Formula  Symmetry  System  Theory  Volume per atom [Å³ per atom]  measured
Cs₂PtCl₂Br₂  Pmm2  -2% biaxial strain parallel to (001)  rev-vdW-DF2  38  -
NbNiCu₂  P4mm  -  r2SCAN  13  -
RuIrNi₂Si₈  P4/mmm  -  BLYP  15  -
Au2GeSe2Te  Imm2  -  PBEsol  26  -
α-quartz SiO₂  -  -2% biaxial strain parallel to (0001)  r2SCAN  12  unstrained SiO2 (P3221): volume 12.58 Å³/atom (298 K, diffraction)
YAgAl  P6̄m2  -  optB86b-vdW  21  -
Mg₈Sr₃Er  P4̄m2  -  PBEsol  29  -
SrVNiAs2  I-4m2  -  PBEsol+U  19  -
InSiS₃  P3̄1m  -1% biaxial strain parallel to (0001)  LDA  20  -
Hg₄Se₃Te  R3m  -  Stillinger-Weber (force field)  29  -
BaMgBiF  P4/nmm  -  PET-OMAD-S (machine-learned potential)  26  -
Zn₃STe₂  Cc  -  PBEsol  25  -
BaSr₃Au₄Sb₄  C2/m  -  r2SCAN  29  -
Ti₃Ta₃C₄N₂  P4mm  -  r2SCAN+SOC  10  -
3R-CuAlO₂  -  -  SevenNet-0 (machine-learned potential)  10  volume 10.04 Å³/atom (diffraction)
ZnCd₂S₃  Cmc2₁  -  PET-MAD-S 1.6 (machine-learned potential)  23  -
C3Si  Pmma  -  LDA  8  -
In₂GaAlO₆  P6̄m2  -  PBEsol+D3(BJ)  11  -
In₄P₂AsSb  P3m1  -1% biaxial strain parallel to (0001)  vdW-DF2  32  -
Mo₂Al  I4/mcm  -  PET-MAD-S 1.6 (machine-learned potential)  15  -
Zn₄S₃Te  Amm2  -  PBEsol  21  -
Hf3ZnAl3Si2  P-62m  -  PET-OMat-S (machine-learned potential)  17  -
Sr₂PdO₄  Cmmm  -  r2SCAN  17  -
CdTl₂SiSe₄  I4̄2m  -  r2SCAN  28  -